Simulation summary

| Formula | Space group | Method | Isotropic shear modulus [GPa] | E_iso [GPa] | Poisson's ratio of a randomly oriented polycrystal | Elastic stiffness c11 [GPa] | Elastic stiffness c12 [GPa] | Elastic stiffness c13 [GPa] | measured |
|---|---|---|---|---|---|---|---|---|---|
| Al2FeO4 | Fd-3m, #227 | r²SCAN+D4 | 83.7 | 222 | 0.325 | 280 | 177 | 177 | shear modulus = 84 GPa (hercynite spinel), Poisson's ratio = 0.324 (spinel, 298 K, Hill average from single-crystal constants, ultrasonic pulse), C11 = 266 GPa (single crystal, MHz ultrasonics), C12 = 182.5 GPa (single crystal, MHz ultrasonics) |
| baryte (BaSO4) | - | vdW-DF-cx | 20.2 | 54.2 | 0.344 | 96.7 | 51.5 | 34.6 | shear modulus = 22.3 GPa (barite), Young's modulus = 57.8 GPa (barite, polycrystal, natural massive barite), Poisson's ratio = 0.31 (barite, isotropic polycrystal average) |
| delta-Ni2Si | - | optB88-vdW | 53.0 | 145 | 0.367 | 183 | 152 | 144 | Young's modulus = 160.88 GPa |
| Lu | P63/mmc, #194 | HSE06 | 37.6 | 89.4 | 0.188 | 98.1 | 32.8 | 13.7 | shear modulus = 27.2 GPa (hcp), Young's modulus = 68.4 GPa (hcp, 300 K), Poisson's ratio = 0.261 (hcp, 300 K), C11 = 86.23 GPa (hcp, single crystal, 300 K, adiabatic), C12 = 32 GPa (single crystal, ultrasonic), C13 = 28 GPa (hcp, single crystal, 300 K, adiabatic) |